First-principles data

triclinic C12H12Cl4CuN2 [#2]; HSE06+D3(BJ); maximum atom-resolved spin moment 0.624 μB
orthorhombic Cr2S2ClI [#25]; r2SCANh; maximum atom-resolved spin moment 3.101 μB
orthorhombic calcium manganese oxide (CaMn2O5) [#59]; BEEF-vdW (remark: not the ground state); maximum atom-resolved spin moment 2.658 μB
CuBr2 [Pa-3]; HSE06 (remark: doubtful); maximum atom-resolved spin moment 0.392 μB; vs experiment: CuBr2 (C2/m): ordered moment 0.39 μB (for Cu, 1.8 K, neutron powder diffraction)
Cu2Cr3SbSe8 [R-3m], spins parallel; OFR2; maximum atom-resolved spin moment 2.901 μB
β-O [R-3m], at 1 GPa; TPSS; maximum atom-resolved spin moment 0.802 μB
monoclinic MgV2P2O10 [#12], uniaxial strain ∥ [010]: +2%; PBEsol; maximum atom-resolved spin moment 0.675 μB; strain energy 3.566 meV/atom; uniaxial tensile stress (negative in compression) 4.883 GPa
rhombohedral yttrium chromium aluminum oxide (YCr2AlO6) [#146], ordered R3 structure with 62% unlike-atom pairs; TM (remark: not the ground state); maximum atom-resolved spin moment 2.830 μB
BiFeO3 [P4mm], -1.2% uniaxial strain along [110]; B3PW91; maximum atom-resolved spin moment 4.024 μB; vs experiment: unstrained BiFeO3 (perovskite, R3c): ordered moment 3.7 μB (for Fe, neutron diffraction)
cubic chromium aluminum fluoride (CrAlF6) [#225], with the lattice vectors of MoAlF6; PBEsol; maximum atom-resolved spin moment 2.711 μB
cubic chromium zinc selenide (CrZn3Se4) [#215], ↑↓↑↓ spin stacking of (001) planes; HSE06; maximum atom-resolved spin moment 3.528 μB
monoclinic Sn2MnSe3S3 [#8], under biaxial strain of +1.5% in the (001) plane, other dimensions fixed; r2SCAN+rVV10; maximum atom-resolved spin moment 3.399 μB
Mn3FePb2F12 [C2]; HSE06; maximum atom-resolved spin moment 4.467 μB
HfZr5Ti4Mn6 [Amm2]; PBE; maximum atom-resolved spin moment 1.450 μB
Fe2Pt3Pd2 [C2/m], spins 120° spiral; LDA; maximum atom-resolved spin moment 2.797 μB; energy difference E − E(ferromagnetic start) 159.0 meV per Fe atom
orthorhombic titanium vanadium oxide (Ti3VO8) [#71]; r2SCAN; maximum atom-resolved spin moment 0.853 μB
orthorhombic titanium vanadium oxide (TiVO4) [#19]; HSEsol; maximum atom-resolved spin moment 0.811 μB
orthorhombic europium chromium antimonide (EuCrSb3) [#57]; PBE+U; maximum atom-resolved spin moment 6.750 μB
1T-Gd2CCl2; rVV10; maximum atom-resolved spin moment 6.930 μB
orthorhombic U2O2Cl5 [#65]; r2SCAN; maximum atom-resolved spin moment 1.231 μB
tetragonal Pb4Fe3O8I [#123], pressure: 3 GPa; HSE06; maximum atom-resolved spin moment 4.281 μB
rhombohedral vanadium sulfide (VS2) [#160], pressure: 0.5 GPa; HSE06+D3(BJ); maximum atom-resolved spin moment 1.133 μB
PdFe2Te4 [C2/m], spins up-down-up-down; PBEsol; maximum atom-resolved spin moment 1.025 μB
hexagonal iron oxide (FeO) [#194]; PBEsol (remark: doubtful); maximum atom-resolved spin moment 3.583 μB; vs experiment: FeO (Fm-3m): ordered moment 4.03 μB (for Fe, for the composition Fe₀.₉₉O, at 8 K, by neutron diffraction, on a powder)
orthorhombic calcium cobalt copper nitride (Ca2CoCuN2) [#47]; vdW-DF2; maximum atom-resolved spin moment 1.044 μB
trigonal calcium manganese fluoride (CaMnF6) [#149]; r2SCAN+SOC; maximum atom-resolved spin moment 2.767 μB; magnitude of the largest atomic orbital magnetic moment 0.018 μB; relative energy vs. the R-3 polymorph 5.76 meV/atom
SrMnF6 [P312]; DD-RSH-CAM; maximum atom-resolved spin moment 3.111 μB
tetragonal MoAlOF2 [#123], with the lattice vectors of MoInOF2; PBEsol (remark: doubtful); maximum atom-resolved spin moment 0.299 μB
Na3CrO4 [I-42m]; HSE06; maximum atom-resolved spin moment 0.981 μB
cubic intermetallic Mn4Ir3PtSn4 [#215], spin arrangement: tetrahedral; PBEsol; maximum atom-resolved spin moment 3.467 μB; energy relative to the solution from a ferromagnetic initial guess -85.66 meV per Mn atom; density of states within about 0.4 eV of the Fermi energy 0.661 states/eV per atom
monoclinic MnN2Se2 [#12], parallel spin configuration; HSE12; maximum atom-resolved spin moment 3.741 μB
monoclinic potassium nickel lead oxide (K2NiPbO4) [#10], ↑↓↑↓ spin stacking of (100) planes; GAM; maximum atom-resolved spin moment 1.503 μB